Yb2BeSi3 (Fmmm) by r2SCAN → ħω_p 3.39 eV, rms band velocity at the Fermi level 3.90 ×10⁵ m/s, ρ0λ product 17.6 ×10⁻¹⁶ Ω m², minimum plasma energy ħω_p 2.96 eV, ωp,max 3.69 eV, best-axis ρλ 14.9 ×10⁻¹⁶ Ω m²
Rh2NiGa (P4/mmm) by r2SCAN → EFG Vzz (Rh) 1.54 ×10²¹ V/m², rhodium electric field gradient (EFG) asymmetry parameter 0.34, EFG Vzz (Ni) 2.83 ×10²¹ V/m², nickel electric field gradient (EFG) asymmetry parameter 0.00, magnitude of CQ(Ni) 11.1 MHz, highest Ni NQR frequency 5.55 MHz
Ba2Au3Sn (Pmm2) by r2SCAN → orbital-resolved DOS at EF for Ba 5d (eV⁻¹ per Ba atom) 0.37, orbital-resolved DOS at EF for Au 5d (eV⁻¹ per Au atom) 0.046, orbital-resolved DOS at EF for Sn 5s (eV⁻¹ per Sn atom) 0.048, orbital-resolved DOS at EF for Sn 5p (eV⁻¹ per Sn atom) 0.64
HfAu4Zn (C2/m) by r2SCAN → distance between the nearest gold and zinc atoms 2.71 Å, first-neighbor distance r(Au–Au) 2.84 Å, distance between the nearest hafnium and gold atoms 2.86 Å
La4CoCl5 (C2/m) by r2SCAN+rVV10 → Cl 3p electron count per atom (filled states) 5.4, occupied Cl 3p band center relative to the valence band maximum -6.03 eV
Na2Ba6Si4O15 (P21/c) by r2SCAN → bulk elastic modulus 82 GPa
Fe2Rh3 (I4/mmm) by r2SCAN → interband part of Im ε(ω) at a photon energy of 0.5 eV 20, interband part of Im ε(ω) at a photon energy of 0.75 eV 35, interband part of Im ε(ω) at a photon energy of 1 eV 40, interband part of Im ε(ω) at a photon energy of 1.25 eV 43, interband part of Im ε(ω) at a photon energy of 1.5 eV 44, interband part of Im ε(ω) at a photon energy of 2 eV 26
Cs2KTiF6 (Immm) by r2SCAN+U → average Bader volume of Cs 34.2 Å3, average Bader volume of K 17.9 Å3, average Bader volume of Ti 7.9 Å3, average Bader volume of F 15.8 Å3
La2MgSiO6 (R-3) by r2SCAN shifted to the HSE06 gap → index of refraction at 589 nm for light polarized perpendicular to the c-axis 2.05, refractive index along the c axis at 589 nm 2.04
Y2Ni2Cu (C2/c) by r2SCAN → shear modulus G 23.3 GPa, Young's modulus 64.6 GPa, Poisson coefficient 0.39, mass density 6.70 g/cm^3, K 93.3 GPa, universal elastic anisotropy index 0.94
ScPdAu (Cmcm) by r2SCAN → orbital-resolved DOS at EF for Sc 3d (eV⁻¹ per Sc atom) 0.83, orbital-resolved DOS at EF for Pd 4d (eV⁻¹ per Pd atom) 0.23, orbital-resolved DOS at EF for Au 5d (eV⁻¹ per Au atom) 0.050
Fe2Pt5Ga (Pbam) by r2SCAN → orbital-resolved DOS at EF for Fe 3d (eV⁻¹ per Fe atom) 0.85, orbital-resolved DOS at EF for Pt 5d (eV⁻¹ per Pt atom) 0.24, orbital-resolved DOS at EF for Ga 4s (eV⁻¹ per Ga atom) 0.028, orbital-resolved DOS at EF for Ga 4p (eV⁻¹ per Ga atom) 0.14
Ni2TiGe (P63/mmc) by r2SCAN → shear modulus G 87.3 GPa, Young's modulus 226 GPa, Poisson coefficient 0.30, mass density 7.65 g/cm^3, K 186 GPa, universal elastic anisotropy index 0.14
Ba2CoCl6 (P21/c) by r2SCAN+U+rVV10 → cell volume per atom 25.9 A^3/atom [observed: volume 26.37 Å³/atom (diffraction)]
ScVPt2Sn2 (Pmn21) by r2SCAN → m*h,a 1.7 mₑ, mh* (∥ c) 3.1 mₑ, hole effective mass along [010] 3.9 mₑ
CaNi8In3 (R3m) by r2SCAN → Ni 3d electron count per atom (filled states) 8.9, centre of gravity of the occupied Ni 3d states with respect to the Fermi energy -1.69 eV, In 5s electron count per atom (filled states) 1.2, centre of gravity of the occupied In 5s states with respect to the Fermi energy -6.19 eV, In 5p electron count per atom (filled states) 2.4, centre of gravity of the occupied In 5p states with respect to the Fermi energy -3.95 eV